| Formula | Symmetry | System | measured | Method | Remark | Result |
|---|---|---|---|---|---|---|
| ZrReS4 | - | neutral Re vacancy in a sheet, 36-atom cell | - | HSE06 | - | vacuum work function 6.03 eV |
| MgZn5S4Se2 | P3m1, trigonal | I_Se (next to 3 Mg and 1 Zn), 1 of 6 replaced | - | PBEsol | - | energy of substitution 1.90 eV |
| BaSe3 | Cmcm, orthorhombic | S_Se (4-fold site), x_S = 16.7% | undoped BaSe3 (P-421m): band gap 1.6 eV (powder, optical absorption edge) | HSE06 | - | computed largest spacing between adjacent energy levels near the Fermi level 1.317 eV; computed highest occupied to lowest unoccupied eigenvalue gap 1.317 eV |
| Ba4Rh2AuZn | P-6m2, hexagonal | (11-20) face, film 11.3 angstroms in thickness | - | HSE06 | - | electronic density of states near the Fermi level (within about 0.2 eV) 0.507 states/eV per atom |
| V5Mo | C2/m, monoclinic | (010) face, film 8.5 angstroms in thickness | - | MACE-MPA-0 (machine-learned potential) | - | surface energy σ 2.52 J/m^2 |
| LaIr2O6 | P-31m, trigonal | - | - | r2SCAN | - | magnetic moment 0.33 μB/atom |
| Ga3AlBAs5 | Imm2, orthorhombic | - | - | MACE-MPA-0+D3(BJ) (machine-learned potential) | without LO-TO splitting | top zone-centre optical mode 411 cm⁻¹ |
| Ba2LuBiO6 | C2/m, monoclinic | neutral V_O (5-fold site), vs. pure elements, 30 atoms/cell | - | PBEsol | - | ΔEf 2.73 eV |
| ZrMo2O8 | P-3m1 | - | - | rev-vdW-DF2 | doubtful: it relaxed to a cell whose proportions differ from the given one's by over 8% | computed largest spacing between adjacent energy levels near the Fermi level 2.992 eV; computed highest occupied to lowest unoccupied eigenvalue gap 2.992 eV |
| Ba4Mg3Ag | P4/mmm, tetragonal | (110) face, film 5.9 angstroms in thickness | - | MACE-MPA-0 (machine-learned potential) | - | surface energy σ 0.31 J/m^2 |
| FeZn2 | Cmcm | (010) surface, 13.9 Å film | - | PBEsol | - | surface energy σ 1.50 J/m^2 |
| BaTlO6I | P312, trigonal | neutral O_i, 27 atoms per supercell | - | HSE06 | - | computed largest spacing between adjacent energy levels near the Fermi level 2.428 eV; computed highest occupied to lowest unoccupied eigenvalue gap 2.428 eV |
| HfCo4Ge6 | I-42m, tetragonal | - | - | PET-OMat-S (machine-learned potential) | - | GH 67.14 GPa; aggregate Young's modulus Y (VRH) 172.9 GPa; single-crystal elastic constant C11 250.8 GPa; single-crystal elastic constant C12 78.48 GPa; single-crystal elastic constant C13 71.85 GPa; single-crystal elastic constant C33 273.8 GPa |
| AlIn4NAs3Sb | Cm, monoclinic | - | - | r2SCAN | - | V/N 25.0 Å³ per atom |
| Si3Ge2Sn | Cm | - | - | vdW-DF2 | - | harmonic average of the effective mass of holes over crystal directions 0.113 mₑ |
| Cd4HgZnTe6 | R3, rhombohedral | As_Te (next to 4 Cd), 1 of 12 replaced | - | r2SCAN | - | a 7.846 Å; c 22.56 Å; average of the 4 shortest interatomic distances from the doping site 2.586 Å; volume change per atom -2.018 % |
| tistarite (Ti2O3) | - | Cr_Ti, x_Cr = 25% | - | r2SCAN | doubtful: the cells may be in different spin or electronic states, so their differences needn't come from the stated change | electronic density of states near the Fermi level (within about 0.4 eV) 0.482 states/eV per atom |
| V5S8 | C2/m, monoclinic | Br_S (site 2 of 3), 1 of 16 replaced | - | r2SCAN | - | a 11.42 Å; b-axis lattice constant 6.753 Å; c 8.092 Å; average of the 3 shortest interatomic distances from the doping site 2.541 Å; volume change per atom 3.098 % |
| MgIrAgIn | F-43m | Pt substituting for Ag, 1 in 8 | - | PET-MAD-S 1.6 (machine-learned potential) | - | energy of substitution -0.95 eV |
| zinc-blende AlN | - | Zr_Al, 1 of 27 replaced | - | r2SCAN | - | a 4.394 Å; average of the 4 shortest interatomic distances from the doping site 2.053 Å; volume change per atom 1.688 % |
| CdSn4Te5 | I4/m, tetragonal | (100) face, film 4.9 angstroms in thickness | - | MS1 | doubtful: it includes the strain energy of another functional's geometry | surface energy σ 0.27 J/m^2 |
| TaPd2Au6 | C2/m | (001) surface, 12.2 Å film | - | MS-B86bl | doubtful | electronic density of states near the Fermi level (within about 0.2 eV) 0.591 states/eV per atom |
| BaIrO3 | P6_3mc, hexagonal | - | - | PBEsol | - | formation enthalpy -1.68 eV/atom |
| LaTl5S4 | C2/m, monoclinic | - | - | r2SCAN | - | computed band gap Eg 1.08 eV |
| Sr5AgZn4 | P4/mmm, tetragonal | (101) face, film 7.5 angstroms in thickness | - | HISS | - | vacuum work function 3.01 eV |
| SrVCoP2 | I-4m2, tetragonal | - | - | PBEsol | - | electronic density of states near the Fermi level (within about 0.2 eV) 0.845 states/eV per atom; spin polarization ratio near the Fermi energy 25.24 %; GH 33.84 GPa; aggregate Young's modulus Y (VRH) 89.59 GPa; single-crystal elastic constant C11 126.0 GPa; single-crystal elastic constant C12 92.79 GPa |
| In2GaP2As | P-3m1 | neutral In vacancy, 24-atom cell | - | PBEsol | - | average outward relaxation of the first-neighbor shell around the defect -0.062 Å; maximum host-atom displacement 0.416 Å |
| Zn2CuAg | Imma | - | - | r²SCAN+SOC | - | electronic density of states near the Fermi level (within about 0.4 eV) 0.253 states/eV per atom |
| NaBa4B3N6 | Im-3m | - | - | HSE06 | - | computed largest spacing between adjacent energy levels near the Fermi level 3.213 eV; computed highest occupied to lowest unoccupied eigenvalue gap 3.213 eV |
| europium orthochromite (EuCrO3) | - | (100) face, film 8.1 angstroms in thickness | - | PBEsol | not the ground state | mean NN distance 1.970 Å; distance between the top and bottom atomic planes of the slab 7.257 Å; smallest interatomic separation 1.768 Å |
| Nb4V2C3 | P31m, trigonal | (10-10) face, film 13.7 angstroms in thickness | - | PBEsol | - | vacuum work function 3.51 eV |
| ordered InP0.8As0.2 | R-3m, rhombohedral | - | - | r²SCAN+SOC | doubtful | electronic density of states near the Fermi level (within about 0.2 eV) 0.406 states/eV per atom |